According to GGA-PBEsol, trigonal Ge$_{2}$O$_{8}$SiW in P3, trigonal has a volume of 20.2 Å³/atom. At the WC level, Ni3Ag3Sn2 in Pm (+1.2% biaxial strain in the (001) plane) shows a computed band gap of 0.00 eV. According to DFT-LDA, GeVCSn in R3m has a density of states within about 0.2 eV of the Fermi level of 0.603 states/eV per atom and a mean Fermi velocity of 5.058 10⁵ m/s. According to GGA-PBE, trigonal HfReS$_{2}$Se$_{2}$ in P3m1, trigonal (remark: doubtful: it includes the strain energy of another functional's geometry) has a formation energy of -0.72 eV/atom. According to GGA-PBE, tetragonal C$_{2}$SiTi in P$\bar{4}$m2, tetragonal (remark: without LO-TO splitting) has a highest zone-center phonon of 748 cm-1. According to vdW-DF, cubic Ag$_{2}$NbO$_{6}$V in Fm$\bar{3}$m, cubic has a hole mass (harmonic mean over directions) of 1.596 m_e. At the MACE-MPA-0 (machine-learned potential) level, HfZrC2 in R-3m shows a formation energy of -0.95 eV/atom. At the PBE+D3(BJ) level, WCrS2Se2 in P3m1 (-3% biaxial strain in the (0001) plane) shows a strain normal to the (0001) plane of 1.177 %. At the r²SCAN level, tetragonal Mn$_{3}$Se$_{2}$ in P4mm, tetragonal shows a magnetic moment of 2.61 μB/atom. At the GGA-PBEsol level, FeCoB2 in Pmn21 shows a density of states within about 0.2 eV of the Fermi level of 0.622 states/eV per atom, a spin polarisation near the Fermi level of -67.79 % and a largest spin moment on one atom of 1.135 μB. At the GGA-PBE level, monoclinic CuMg$_{5}$O$_{6}$ in C2/m, monoclinic shows a mean distance from the Cu site to its 6 nearest neighbours of 2.158 Å. According to PBE0, ScAl2N3 in P3m1 (+2% biaxial strain in the (0001) plane, other dimensions held) has a computed band gap of 4.91 eV. At the MACE-MPA-0 (machine-learned potential) level, NbFeSb in F-43m shows a formation energy of -0.34 eV/atom. According to r²SCAN, tetragonal NbO$_{6}$Sr$_{2}$Zr in P4/mmm, tetragonal (pressure: 4 GPa) has a volume of 13.4 Å³/atom. According to PET-OMAD-S (machine-learned potential), orthorhombic Hf$_{3}$O$_{8}$Zr in Pmm2, orthorhombic has a volume of 10.9 Å³/atom. According to r²SCAN, a sheet of Re$_{3}$S$_{4}$Se$_{2}$ has a computed band gap of 0.00 eV. At the GGA-PBEsol level, orthorhombic GaIn$_{3}$ in Cmmm, orthorhombic (remark: doubtful) shows a mean Fermi velocity of 11.70 10⁵ m/s. At the r²SCAN level, a sheet of InBr3 shows an ionization potential of 7.68 eV. At the DFT-LDA level, monoclinic Mn$_{3}$Sn$_{2}$V$_{3}$ in Pm, monoclinic ([010] axis strained uniaxially by -2%) shows a density of states within about 0.2 eV of the Fermi level of 0.983 states/eV per atom, a spin polarisation near the Fermi level of 1.88 % and a largest spin moment on one atom of 1.279 μB. Experimentally, HfSiO4 (I41/amd) has a volume of 10.73 Å³/atom (diffraction). At the MACE-MPA-0 (machine-learned potential) level, orthorhombic HfSiO$_{4}$ (hafnium(IV) silicate) in Cmmm, orthorhombic shows a volume of 10.2 Å³/atom. According to GGA-PBEsol, monoclinic Al$_{3}$As$_{4}$In$_{5}$P$_{4}$ in Cm, monoclinic has a volume of 24.6 Å³/atom. According to r²SCAN, monoclinic GePd$_{2}$Si in P2$_{1}$/m, monoclinic has a density of states within about 0.2 eV of the Fermi level of 0.269 states/eV per atom. At the r²SCAN level, orthorhombic BrPPbRb$_{2}$ in Cmmm, orthorhombic shows a formation energy of -0.72 eV/atom. According to PET-MAD-S 1.6 (machine-learned potential), Pb2Sn8Se5Te5 in Cm (-2.4% biaxial strain in the (001) plane) has an energy relative to the unstrained cell of 6.651 meV/atom and a mean in-plane stress, positive in tension of -1.478 GPa. According to MACE-MPA-0 (machine-learned potential), cubic Ga$_{2}$Ge$_{2}$O$_{7}$ in Fd$\bar{3}$m, cubic has a lowest optical phonon at the zone centre (negative if imaginary) of -140.3 cm⁻¹. At the MACE-MPA-0 (machine-learned potential) level, rhombohedral AsBrCd$_{2}$ in R3m, rhombohedral shows a volume of 32.9 Å³/atom. According to GGA-PBEsol, monoclinic NiFeRu₂ in C2/m (-1.2% biaxial strain in the (001) plane) has a magnetic moment of 0.50 μB/atom. In experiments on W (Im-3m), the bulk modulus is 300 GPa (single crystal, from single-crystal elastic constants). At the revPBE level, W in Im-3m shows a bulk modulus of 298 GPa. At the HSE06@PBE level, monoclinic AlBN$_{2}$ in C2, monoclinic shows a computed band gap of 4.02 eV. Experimentally, In (A6, tetragonal, I4/mmm) has a density of 7.28 g/cm³ (x-ray). According to GGA-PBEsol, rhombohedral In (indium metal) in R$\bar{3}$m, rhombohedral has a density of 7.430 g/cm³, a mean distance to the nearest neighbour of 3.142 Å, a lattice constant a of 3.515 Å, a lattice constant c of 7.196 Å and a mean distance from the In site to its 3 nearest neighbours of 3.142 Å. At the r²SCAN level, WPdGe in P4/nmm shows a formation energy of 0.06 eV/atom. In experiments on GaSb (F-43m), the formation enthalpy is -41.8 kJ/mol (298 K). At the GGA-PBE level, 2H-gallium(III) antimonide shows a formation energy of -0.15 eV/atom.